First-principles data

Y6C3Se2S (C2/m), at 3 GPa
functional: r²SCAN
V/N: 19.3 A^3/atom

α-Sn (Fd-3m), pressure: 0.5 GPa
functional: r²SCAN
cell length a: 6.543 Å
ρ: 5.630 g/cm^3
mean nearest-neighbour (NN) spacing: 2.833 Å
min. Sn–1NN distance: 2.833 Å
longest Sn bond length in the first coordination shell: 2.833 Å
relative volume change: -1.127 %
measured: Sn (Fd-3m) at ambient pressure: a = 6.489 Å (298 K, semiconducting form); Sn (gray tin, Fd-3m) at ambient pressure: density 5.75 g/cm³

ordered Ge0.75Si0.25 (Pmma), +3% (010) biaxial strain
functional: r²SCAN
strain-induced change in total energy: 21.72 meV per atom
mean in-plane stress (negative in compression): 4.843 GPa

CdCu2GeSeS3 (P1)
functional: PET-OMat-S (machine-learned potential)
bulk modulus K: 64 GPa

YTiGe (P4/nmm)
functional: WC
E_form: -0.76 eV per atom

WTaS3Se (P3m1)
functional: SCAN+rVV10
E_form: -0.92 eV per atom

L12 Pt3Mn (Pm-3m), +0.8% (110) biaxial strain
functional: HLE17
net magnetization: 1.24 Bohr magnetons per atom
measured: unstrained Pt3Mn (Cu3Au type, Pm-3m): saturation moment per atom 1.03 μB (77 K)

AgCa2LiCl6 (R3)
functional: PET-MAD-S 1.6 (machine-learned potential)
remark: without LO-TO splitting
highest-frequency Γ mode without LO–TO splitting: 257 cm^-1

PtHf3S3Se5 (P3m1)
functional: r2SCAN+rVV10
remark: doubtful
unit-cell parameter c: 23.63 Å

VRh3Ga2 (P4/mmm)
functional: HSE06
calculated E_gap: 0.00 eV

NbScMg2O6 (C2/m)
functional: r²SCAN
ρ: 4.204 g/cm^3
mean nearest-neighbour (NN) spacing: 1.994 Å
cell length a: 9.300 Å
unit cell dimension b: 5.574 Å
unit-cell parameter c: 5.172 Å
conventional unit cell angle β: 123.7 deg

ScNbB2 (Amm2)
functional: r²SCAN
electron-phonon coupling constant λ: 0.485
average distance an electron travels between collisions at 300 K: 3.939 nm

Au5Cr (Pmmm)
functional: AM05
DOS within ~0.4 eV of EF: 0.416 states/eV per atom
largest atomic spin magnetic moment: 3.657 Bohr magnetons

Zn3BeTe4 (P-43m), +1.5% (001) biaxial strain
functional: BLYP+D3(BJ)-ATM
εs: 10.8

TiIrCoAl (F-43m)
functional: SCAN
DOS within ~0.2 eV of EF: 0.247 states/eV per atom
average Fermi velocity: 5.020 10⁵ m/s
spin polarisation of the electronic states near the Fermi level: 99.98 %
largest atomic spin magnetic moment: 1.330 Bohr magnetons

AgAu2Y3 (P4/mmm)
functional: r²SCAN
cell length a: 3.601 Å
unit-cell parameter c: 10.78 Å
ρ: 9.132 g/cm^3
mean nearest-neighbour (NN) spacing: 3.099 Å

hcp Cd (P63/mmc), pressure: 3 GPa
functional: r²SCAN
electrical resistivity at 300 K: 8.8 uOhm cm
measured: Cd (P63/mmc) at ambient pressure: resistivity 6.8 μΩ cm (298 K)

MoZr3Hf2N6 (P-62m)
functional: LDA
E_form: -1.91 eV per atom

VNb2S3 (R32)
functional: TM
DOS within ~0.4 eV of EF: 0.713 states/eV per atom
mixing enthalpy with respect to P-6m2 NbS and P-6m2 VS: 19.64 meV per atom

SnGeSeTe (Pmc21)
functional: r2SCAN+rVV10
hole conductivity effective mass (directional harmonic mean): 0.332 mₑ
G_Hill: 18.52 GPa
E_VRH: 44.97 GPa
Poisson's ratio (Hill): 0.214

MoCu3 (P4/mmm)
functional: GGA-PBEsol
ρ: 9.636 g/cm^3
mean nearest-neighbour (NN) spacing: 2.528 Å
cell length a: 2.577 Å
unit-cell parameter c: 7.437 Å
⟨d⟩ from the Mo site to its 12 NNs: 2.658 Å

TiMoInC (P63mc)
functional: HSE06
V/N: 14.5 A^3/atom

WZrO4 (Pc)
functional: GGA-PBEsol
DOS within ~0.4 eV of EF: 0.356 states/eV per atom

Bi2Te3-type In2Te3, uniaxial strain ∥ [11-20]: +4.5%, transverse dimensions constant
functional: rVV10
DOS within ~0.2 eV of EF: 0.349 states/eV per atom
strain-induced change in total energy: 12.04 meV per atom
uniaxial stress σ (positive in tension): 2.513 GPa

ordered Mg0.5Hg0.25Zn0.25S (P3m1)
functional: r²SCAN
hole conductivity effective mass (directional harmonic mean): 0.507 mₑ

SnI2 (P3m1), strained +1.12% in shear between [0001] and [1-100]
functional: DD-RSH-CAM
calculated direct gap Eg,dir: 2.623 eV
measured: SnI2 (layered 2H-PbI2 type (1T) monolayer, P-3m1): band gap 2.94 eV (monolayer, film, scanning tunnelling spectroscopy)

VZrP (P-62m)
functional: GGA-PBEsol
ρ: 6.396 g/cm^3
mean nearest-neighbour (NN) spacing: 2.528 Å
cell length a: 6.667 Å
unit-cell parameter c: 3.503 Å
⟨d⟩ from the V site to its 12 NNs: 2.767 Å

HfZrSnTe6 (P3m1)
functional: rVV10
V/N: 32.3 A^3/atom

AlTi4O2S (P-6m2)
functional: r2SCAN-L
V/N: 12.5 A^3/atom

Bi2CdSrCs2 (P-4m2)
functional: r²SCAN
E_form: -0.70 eV per atom

CuPd2V (P4/mmm)
functional: PET-OMAD-S (machine-learned potential)
bulk modulus K: 189 GPa

TiAu2 (I4/mmm)
functional: mBEEF
calculated E_gap: 0.00 eV